Computed values

NiSiS [Pca2_1, No. 29], lattice parameters set to PtSiS values; DFT-r2SCAN; computed E_g^dir 0.809 eV
B2 iron monosilicide, +1.5% biaxial strain in (111), no Poisson relaxation; DFT-r2SCAN; nearest-neighbor distance averaged over all atoms 2.361 angstrom; shortest Fe–neighbor distance in the first coordination shell 2.361 angstrom; distance from iron to the furthest atom in its first coordination sphere 2.393 angstrom
C2H8IN [C2/m], at 4.5 GPa; DD-r2SCANH; computed E_g^dir 7.197 eV
Cd2Be4Se3Te3 [P3m1]; DFT-HSE06; computed E_g^dir 1.282 eV
Sn2SeTe, 2D form, in-plane strain: +2.4%, biaxial; DFT-PBEsol; computed bandgap 0.39 eV
Ga2In3NSb4 [Imm2, No. 44]; DFT (LDA) (remark: doubtful: it includes the strain energy of another functional's geometry); enthalpy of formation 0.04 eV per atom
ZnPb3S4 [Pmn2_1, No. 31]; PET-MAD-S 1.6 (machine-learned potential); enthalpy of formation -0.67 eV per atom
PZO [Amm2, No. 38], uniaxially strained by -1.5% along [001]; DFT-HSE06; volume per atom 14.5 Å^3/atom [lab value: unstrained PbZrO3 (Amm2): volume = 14.36 Å³/atom (diffraction)]
InAgPd2Sc4 [R-3m, No. 166], +1% biaxial strain in (11-20), no Poisson relaxation; PET-OMat-S (machine-learned potential); strain energy 2.289 meV/atom; half-trace of the in-plane stress tensor (compression negative) 1.815 GPa
Cs2TlBr3 [Immm]; DFT-PBEsol; bulk modulus B 15 GPa
LaPtIn4Ga2 [P4/mmm], +1.5% biaxial strain in the (001) plane; PET-OMat-S (machine-learned potential); strain energy 2.226 meV/atom; half-trace of the in-plane stress tensor (compression negative) 0.995 GPa
Mg5SrTe6 [C2/m, No. 12]; DFT-PBEsol; volume per atom 27.5 Å^3/atom